Calculated properties

Compound & Space group & Case & Functional & Remark & Theoretical energy gap [eV] & measured \\
\hline
MoCuCo₂ & P4/mmm & same cell size and shape as TaCuCo₂ & WC & - & 0.0 & - \\
Cd₂As₃I & C2/c & biaxial ε_∥ = +1.5%, (001) plane & PBEsol & - & 0.7 & - \\
ScNbO₄ (scandium niobate) & P4̄m2 & - & GW (G₀W₀@PBE) & - & 3.0 & ScNbO4 (monoclinic wolframite-type, P2/c): band gap = 4.8 eV (powder, UV-vis diffuse reflectance) \\
Na₃AsSe₃ & P2₁3 & biaxial ε_∥ = +1.2%, (001) plane & LDA & - & 1.9 & - \\
InP (indium phosphide) & Pa3̄ & - & PBEsol & - & 0.0 & InP (zincblende, F-43m): band gap = 1.41 eV (0 K) \\
CsPbBr3 & Pnma & - & HSE06@PBE & - & 3.6 & - \\
ordered ZnS₀.₇₅Se₀.₂₅ & Pm & - & LDA & - & 1.6 & - \\
TlGaTi₂S₆ & Pmm2 & - & PBE0 & - & 2.3 & - \\
ordered Mg₀.₂₅Zn₀.₇₅O & Cm & - & PBE+D3(BJ) & - & 1.3 & Mg0.25Zn0.75O (alloy, P63mc): band gap = 3.83 eV (film, optical absorption) \\
Ge2ZnO3 & P4mm & - & HSE06@PBE & - & 2.0 & - \\
CaNiGeH & P4/nmm & biaxial ε_∥ = -0.5%, (100) plane & PBEsol & - & 0.0 & - \\
LaCuOS (lanthanum copper oxysulfide) & P4/nmm & - & WC & - & 1.6 & band gap = 3.14 eV (tetragonal, direct) \\
Fe13Sn3 & Pm-3m & at 10 GPa & PBE & - & 0.0 & - \\
TaVN2 & P-3m1 & - & LAK & - & 0.0 & - \\
Ga3P2As & Cm & Imm2 order & PBE & - & 1.0 & - \\
ordered MoS₁.₅Se₀.₅ & P3m1 & - & LDA & - & 0.6 & MoS1.5Se0.5 (alloy, P63/mmc): optical gap = 1.79 eV (1 layer, photoluminescence) \\
Bi2Al4O9 & Pbam & -1% biaxial strain in the (001) plane & PBEsol & - & 2.6 & - \\
YScAl₂O₆ & P3̄m1 & - & HSE06 & - & 5.7 & - \\
SrPbZr₂O₆ & Pmm2 & uniaxial strain ∥ [010]: -3.6%, transverse dimensions constant & HSE06@PBE & doubtful: the step to a band edge, which was taken from another method's bands, may not hold here & 4.9 & - \\
t-zirconia & - & [100] axis strained uniaxially by +2% & PBEsol & - & 3.9 & unstrained ZrO2 (tetragonal, P42/nmc): band gap = 5.8 eV \\
InAsO₄ (indium arsenate) & P3₁21 & biaxial ε_∥ = +1.6%, (0001) plane & HSE06@PBE & - & 4.2 & - \\
AlVO₄ (aluminum vanadate) & I4̄m2 & biaxial ε_∥ = +0.5%, (100) plane & PBEsol & - & 0.5 & - \\
NaYZr₂O₆ & Amm2 & at 1.5 GPa & HSE06@PBE & - & 5.0 & - \\
IrSi2 & Fm-3m & +1.2% uniaxial strain along [001] & r2SCAN & - & 0.0 & - \\
GaAlAs2 & Pmn21 & - & PBE+D3(BJ) & - & 1.2 & - \\
CaCdPF & P4/nmm & - & B3LYP & - & 2.5 & - \\
Pt₆InAs & P4/mmm & - & TPSS & - & 0.0 & - \\
Pt₂RuNiSi₄ & Pm & at 12 GPa & r2SCAN & - & 0.0 & - \\
MgCd₂ZnO₄ & P3m1 & (101̄0) biaxial strain, ε_∥ = +2.4%, ε_⊥ = 0 & HSE06 & - & 1.5 & - \\
ZrTi₅N₆ & C2/m & uniaxial strain ∥ [100]: +1.5%, transverse dimensions constant & PBE & - & 0.0 & - \\
PtCo₂Pd₅ & Pm & - & r2SCAN & - & 0.0 & - \\
TiAl (titanium aluminide) & P6̄m2 & at 12 GPa & PBEsol & - & 0.0 & TiAl (phase not stated) at ambient pressure: band gap = 0 eV (metallic, no gap) \\